With PBEsol, we obtain for BaCa3Mg4P4H4 [I4mm] a single-crystal elastic constant C33 of 47.91 GPa, a single-crystal elastic constant C44 of 28.00 GPa, a Poisson's ratio (Voigt–Reuss–Hill average) of 0.233, a longitudinal sound speed in the polycrystalline material of 5.495 km/s, a shear sound speed (polycrystalline) of 3.243 km/s and a Debye temperature from elastic constants of 408.2 K.
Calculations on bcc elemental silver (at 10 gigapascals) with HSE06 yield a V/N of 16.4 Å³/atom. Experiment gives Ag (Fm-3m) at ambient pressure a volume of 17.05 Å³/atom (293 K, diffraction).
With SOGGA, we obtain for Cr$_{2}$GaN [R3m, No. 160] (collinear AFM, moments changing sign from one (11$\bar{2}$0) plane to the next) a V/N of 10.8 Å³/atom.
Calculations on LiIn$_{5}$S$_{4}$Se$_{4}$ [P$\bar{4}$2m, No. 111] (+1% axial strain in the [110] direction) with GLLB-SC yield a calculated smallest direct gap of 2.354 eV.
Calculations on C11b Ti$_{2}$Pd (+0.5% axial strain in the [001] direction) with PBEsol yield a V/N of 15.5 Å³/atom. Experiment gives unstrained Ti2Pd (I4/mmm) a volume of 16.00 Å³/atom (diffraction).
With SOGGA, we obtain for RbKNaAs [P6$_{3}$mc, No. 186] a V/N of 33.3 Å³/atom.
With MACE-MPA-0 (machine-learned potential), we obtain for CoNi$_{3}$Fe$_{4}$ [R3m, No. 160] a min. optical phonon freq. at Γ (imag. as negative) of 39.41 1/cm.
With CHGNet 0.3.0 (machine-learned potential), we obtain for MgCd2F6 [P-31m] a min. optical phonon freq. at Γ (imag. as negative) of 22.69 1/cm.